When Na5FBr4 in I4/mmm is calculated with PBE, the calculated minimum direct energy gap is 3.498 eV.

We ran PET-OMAD-S (machine-learned potential) on zinc-blende CdS in F-43m (remark: without LO-TO splitting) and found that its highest Γ-point phonon frequency is 232 cm-1. In experiments on CdS (F-43m), the highest zone-centre phonon is 246 cm⁻¹ (film, 4.1 nm, 100 K, in situ resonant Raman).

We ran PBE on hexagonal diamond elemental silicon in P6_3/mmc, no. 194 (-2.25% (0001) biaxial strain) and found that its calculated VBM–CBM gap is 0.4 eV. Measurements on unstrained Si (4-layer polytype, P63/mmc) find a band gap of 1.2 eV (optical transmission).

We ran PBEsol on MoReS4 in P-6m2 (on the lattice of MoReSe4) and found that its electronic DOS in a window of about ±0.2 eV centered on the Fermi energy is 0.492 states/eV per atom.